Calculated properties

GAM run on tetragonal Mg2WPd9 (space group P4/mmm), aluminum on the magnesium site, site fraction 1/8 (remark: doubtful: it includes the strain energy of another functional's geometry) finished: substitution energy E_sub = -0.6 eV
DFT (PBEsol) run on Hf12ZrAl3 (space group P4/mmm), neutral Al-on-Hf antisite (site 4 of 5), 32-atom cell finished: N(E) within ~0.4 eV of EF = 0.944 states/eV per atom
hybrid DFT (HSE06) run on rhombohedral Ti2VMoC4 (space group R3m) finished: theoretical band gap = 0.0 eV
hybrid DFT (HSE06) run on rhombohedral Ba2BiTaO6, rubidium on the barium site, site fraction 1/6 finished: theoretical widest band gap in the vicinity of the Fermi level = 3.036 eV, theoretical energy of the lowest unoccupied state relative to the highest occupied state = 0.478 eV, maximum local spin moment = 0.170 μB; vs expt.: Ba2BiTaO6 (R-3): band gap = 3.2 eV (film, 40 nm, optical absorption)
r²SCAN+rVV10 run on orthorhombic ordered Zr0.375Ti0.625N (space group F222), boron on the nitrogen site (site 2 of 5), site fraction 1/16 finished: N(E) within ~0.4 eV of EF = 0.399 states/eV per atom
DFT (r2SCAN) run on orthorhombic TiTa6W5 (space group Immm), (001)-oriented surface, 20.5 Å thick film finished: average nearest-neighbor distance = 2.755 angstrom, extent of the slab's atomic coordinates along the surface normal = 18.26 angstrom, separation of the closest pair of atoms = 2.684 angstrom
r²SCAN+rVV10 run on monoclinic WSnS2Te2 (space group Cm), isolated sheet, 1L (remark: doubtful) finished: vacuum work function = 5.4 eV
PET-OMat-S (machine-learned potential) run on TaMoN2 (space group P-3m1) finished: atomic volume = 10 A^3/atom
DFT (r2SCAN) run on tetragonal NpS2 (space group P4/nmm), (001)-oriented surface, 22.4 Å thick film finished: surface formation energy = 0.6 J/m2
DFT (r2SCAN) run on triclinic MnBiAsO5 (space group P-1), chromium on the manganese site, site fraction 1/4 finished: substitution energy E_sub = 0.6 eV
rVV10 run on orthorhombic V2NbMoS8 (space group Imm2), cadmium on the vanadium site, site fraction 1/4 finished: N(E) within ~0.4 eV of EF = 0.579 states/eV per atom, spin polarisation near the Fermi level = 14.00 %, net magnetic moment of the simulation cell (spin only) = 2.513 μB, maximum local spin moment = 0.825 μB
HSEsol run on tetragonal Pd5HgSe (space group P4/mmm), chlorine on the selenium site, site fraction 1/4 finished: N(E) within ~0.4 eV of EF = 0.266 states/eV per atom
DFT (PBEsol) run on tetragonal Ba2CaAu (space group P4mm), zirconium on the barium site (9-fold site), site fraction 1/16 finished: N(E) within ~0.4 eV of EF = 1.031 states/eV per atom
DFT (r2SCAN) run on tetragonal LaIr2Zn2B (space group P4/mmm), barium on the lanthanum site, site fraction 1/4 finished: N(E) within ~0.4 eV of EF = 0.298 states/eV per atom
vdW-DF2 run on orthorhombic Nb2MoSiGe (space group Pmc2_1) finished: N(E) within ~0.4 eV of EF = 0.710 states/eV per atom, mixing enthalpy with respect to P4/mbm Nb2MoSi2 and P4/mbm Nb2MoGe2 = 2.272 meV/atom
rSCAN run on tetragonal Ti2Pt9In (space group P4/mmm) finished: N(E) within ~0.4 eV of EF = 0.396 states/eV per atom
N12 run on monoclinic CsCuAs (space group C2/m), (010)-oriented surface, 4.1 Å thick film finished: EA = 2.5 eV
DFT (r2SCAN) run on Co2B (space group I4/mcm), As substituting for Co, 1 in 16 finished: unit-cell parameter a = 4.991 angstrom, c = 4.204 angstrom, average of the 15 shortest interatomic distances from the doping site = 2.496 angstrom, relative change in mean atomic volume = 1.407 %
DFT (r2SCAN) run on HfWTi2O8 (space group Cmmm) finished: unit-cell parameter a = 6.615 angstrom, lattice constant b = 6.697 angstrom, c = 6.051 angstrom
DFT (r2SCAN) run on MnHg3Se4 (space group P-43m), Au substituting for Mn, 1 in 4 finished: unit-cell parameter a = 6.106 angstrom, average of the 4 shortest interatomic distances from the doping site = 2.568 angstrom, relative change in mean atomic volume = -0.085 %
r²SCAN+rVV10 run on trigonal W3MoSe3Te5 (space group P3m1), niobium on the tungsten site (next to 6 Se), site fraction 1/9 finished: substitution energy E_sub = -1.5 eV
DFT (r2SCAN) run on trigonal Rb2LiMnH6 (space group P-3m1) finished: theoretical band gap = 0.8 eV
hybrid DFT (HSE06) run on tetragonal Ti3RhZn2 (space group P4mm), (110)-oriented surface, 8.8 Å thick film finished: N(E) within ~0.2 eV of EF = 0.542 states/eV per atom
DFT (r2SCAN) run on Ba3Sc2Bi4 (space group C2/m), (010) surface, 9.9 Å film finished: ionisation energy = 3.6 eV
hybrid DFT (HSE06) run on CsRbK2Cl4 (space group P2/m), neutral Cl vacancy (next to 1 Cs, 3 K and 2 Rb), 32-atom cell (remark: doubtful: a hybrid seldom loses a moment, so this one has probably kept a false state from its start) finished: theoretical widest band gap in the vicinity of the Fermi level = 5.200 eV, theoretical energy of the lowest unoccupied state relative to the highest occupied state = 0.000 eV, net magnetic moment of the simulation cell (spin only) = 0.000 μB, maximum local spin moment = 0.000 μB
r²SCAN+D3(BJ) run on Sc5InN6 (space group Pmmm), neutral Sc vacancy (site 2 of 3), 48-atom cell, from the pure elements finished: energy of formation = 10.4 eV
BLYP run on tetragonal SrCo2Ga2 (space group I4/mmm), neutral antisite cobalt on the gallium sublattice, supercell of 25 atoms finished: N(E) within ~0.4 eV of EF = 0.863 states/eV per atom, spin polarisation near the Fermi level = -20.87 %, net magnetic moment of the simulation cell (spin only) = 3.813 μB, maximum local spin moment = 1.374 μB
DFT (PBEsol) run on L10 CoNi, neutral cobalt monovacancy, 32-atom simulation cell, Co-rich chemical potentials finished: energy of formation = 1.7 eV
hybrid DFT (HSE06) run on hexagonal Zr3RhCo2Ga3 (space group P-62m), (10-10)-oriented surface, 18.0 Å thick film finished: N(E) within ~0.2 eV of EF = 0.490 states/eV per atom
r²SCAN+rVV10 run on WRh3 (space group P63/mmc) finished: N(E) within ~0.4 eV of EF = 0.676 states/eV per atom
DFT (LDA) run on V5Mo (space group Cmmm) finished: theoretical band gap = 0.0 eV
MS1 run on tetragonal La2H5 (space group I4_1/amd), (110)-oriented surface, 9.7 Å thick film finished: vacuum work function = 1.5 eV